Calculated properties

LDA run on LuFeNO (space group No. 123) finished: theoretical bandgap = 0.00 eV
GW (G₀W₀@PBEsol) run on YTl2BiSe3S (space group Pm) finished: theoretical bandgap = 1.10 eV
HSE06 run on TaWMoSi6 (space group No. 42) finished: theoretical bandgap = 0.00 eV
PBEsol run on Be2Zn3CdSe4Te2 (space group P1) finished: theoretical bandgap = 1.44 eV
HSE06 run on Ba2TlSbO6 (space group I4/m), at 12 GPa finished: theoretical bandgap = 2.18 eV
HSE06+D3(BJ) run on FeS (space group P4/nmm), -2% uniaxial strain along [100] finished: theoretical bandgap = 0.00 eV [experimental value: FeS (P-62c): band gap 0.1 eV (p-type)]
HSE06 run on V8Au (space group I4/mmm) finished: theoretical bandgap = 0.00 eV
HSE06 run on tin disulfide (space group No. 227), -2.4% uniaxial strain along [001] finished: theoretical bandgap = 2.02 eV [experimental value: unstrained SnS2 (hexagonal, P-3m1): band gap 2.22 eV (300 K)]
r2SCAN run on strontium zirconate (space group No. 194) finished: theoretical bandgap = 3.91 eV
HSE06 run on RbLi2TeF (space group P4/mmm) finished: theoretical bandgap = 2.22 eV
HSE06 run on Au2Cu2SnSb (space group I4mm), +1% biaxial strain in the (001) plane finished: theoretical bandgap = 0.00 eV
LDA run on A-type Y2O3 (space group P-3m1) finished: theoretical bandgap = 4.07 eV [experimental value: Y2O3 (Ia-3): band gap 5.6 eV (approximate)]
HSE06 run on SrPdCu2 (space group No. 166), on the lattice of SrAgCu2 finished: theoretical bandgap = 0.00 eV
HSE06 run on ordered AlAs0.5Sb0.5 (space group No. 156), at 0.5 GPa finished: theoretical bandgap = 0.99 eV
r²SCAN+D3(BJ) run on CsRb2KF4 (space group No. 44) finished: theoretical bandgap = 5.67 eV
HSE06 run on Nb2AlC MAX phase (space group No. 194) finished: theoretical bandgap = 0.00 eV [experimental value: band gap 0 eV (a metal, no gap)]
HSE06 run on HgCdSSe (space group No. 160) finished: theoretical bandgap = 0.75 eV
PBEsol run on Mg2CdZnSe4 (space group No. 111) finished: theoretical bandgap = 1.56 eV
PBEsol run on RbKAu2SeS (space group Amm2), +1% biaxial strain in the (001) plane, other dimensions held finished: theoretical bandgap = 1.77 eV
HSE06 run on ordered InP0.75As0.25 (space group No. 156) finished: theoretical bandgap = 1.04 eV
HISS run on hafnium monosulfide (space group No. 194), on the lattice of TiS finished: theoretical bandgap = 0.00 eV
LDA run on Hf4PtS6Se4 (space group No. 156) finished: theoretical bandgap = 0.30 eV
HSE06 run on Ga2AlP3 (space group No. 119), +1.5% biaxial strain in the (001) plane finished: theoretical bandgap = 2.13 eV
rSCAN run on KAgSnF6 (space group No. 149) finished: theoretical bandgap = 2.86 eV